DFT results

| compound | space group | case | method | mean atomic volume [A^3/atom] | lab value |
|---|---|---|---|---|---|
| La3 Sb1 Se4 Sr1 | R3 | - | DFT-r2SCAN | 29.6 | - |
| Hg3As4O12I2 | P-1 | - | r2SCAN+rVV10 | 16.4 | - |
| As1 C1 Fe2 La1 | Cmcm | - | DFT-r2SCAN | 15.8 | - |
| Sb2 Zr1 | Pnnm | - | r2SCAN+rVV10 | 24.5 | volume 24.13 Å³/atom (diffraction) |
| ZrFe | Cmcm | - | DFT-r2SCAN | 17.5 | - |
| Bi2 O3 | R-3c | - | DFT-r2SCAN | 16.2 | Bi2 O3 (P-421c): volume 16.91 Å³/atom (diffraction) |
| YCoSi2 | Cmcm | - | DFT-r2SCAN | 16.1 | - |
| YPd3Se4 | Pm-3n | - | r2SCAN+rVV10 | 21.1 | - |
| Bi2IrO7 | Imma | - | r2SCAN+rVV10 | 13.7 | - |
| B8 Cr1 Fe1 | P21/c | no spin | DFT-r2SCAN | 7.2 | - |
| C1 N3 Os1 Re1 | P21 | - | DFT-r2SCAN | 9.1 | - |
| Cu2 Pt1 Si1 | P21/m | - | DFT-r2SCAN | 13.2 | - |
| Ag1 Fe1 Li1 Nb1 O5 | C2 | - | DFT-r2SCAN | 12.2 | - |
| Cu1 Lu3 O5 | P21/c | - | DFT-r2SCAN | 14.2 | - |
| CaGa5Si3 | C2/m | - | DFT-r2SCAN | 20.2 | - |
| La2Mg2Te5 | P42/nmc | - | DFT-r2SCAN | 35.2 | - |
| In1 Mo1 O3 | R-3 | - | r2SCAN+U | 12.5 | - |
| Mo1 O5 V2 | P2/c | - | r2SCAN+U | 10.9 | - |
| Sb1 Tl1 | P21/c | - | r2SCAN+rVV10 | 32.0 | Sb1 Tl1 (Pm-3m): volume 28.76 Å³/atom (diffraction) |
| MgZnAlNbO6 | R3 | - | DFT-PBEsol | 10.1 | - |
| Cu1 In1 Mg2 Te4 | I-42m | - | DFT-r2SCAN | 32.0 | - |
| C1 Mo4 | Pmn21 | - | DFT-r2SCAN | 13.7 | - |
| Al2 O5 W1 | P21/c | - | DFT-r2SCAN | 9.4 | - |
| Ca3LaNi2Co2N4 | P-4 | - | DFT-r2SCAN | 15.2 | - |